| Formula | Symmetry | Functional | Remark | Computed band gap [eV] | experimental value |
|---|---|---|---|---|---|
| SmHS2 | P2_1/m | r2SCAN | 4f levels left out | 2.52 | - |
| Cs2Hg(SeO3)2 | R-3m | HSE06 | - | 3.63 | - |
| half-Heusler LaPdBi | - | HSE06 with spin-orbit coupling | - | 0.24 | band gap = 0.05 eV (polycrystal, thermal activation of resistivity above room temperature) |
| Sr2PH | R-3m | GW (G₀W₀@r2SCAN) | - | 2.45 | - |
| BaSr2As2 | I-42d | r2SCAN | - | 0.36 | - |
| Sr2NH (strontium nitride hydride) | R-3m | GW (G₀W₀@r2SCAN) | - | 2.98 | - |
| MgCN2 (magnesium cyanamide) | R-3m | r2SCANh | - | 5.07 | - |
| LaScSb | I4/mmm | PBE | - | 0.00 | - |
| BaCo4SnO7 | I-4 | r2SCAN+U | - | 1.20 | - |
| Rb2HfF6 | P-3m1 | HSE06 | - | 9.29 | - |
| LiCaH3 | R-3c | GW (G₀W₀@HSE06) | - | 4.71 | - |
| CsNO2 | Cmcm | r2SCAN+rVV10 | - | 2.80 | - |
| LiBeB3N4 | C2 | r2SCANh | - | 4.60 | - |
| TaWNi2B2 | P2_1/m | PBE | - | 0.00 | - |
| ordered Cs0.4Li0.6I | C2/m | G0W0 with spin-orbit coupling | - | 6.07 | - |
| Sc2BrCl2 | C2/m | HSE06 | - | 1.06 | - |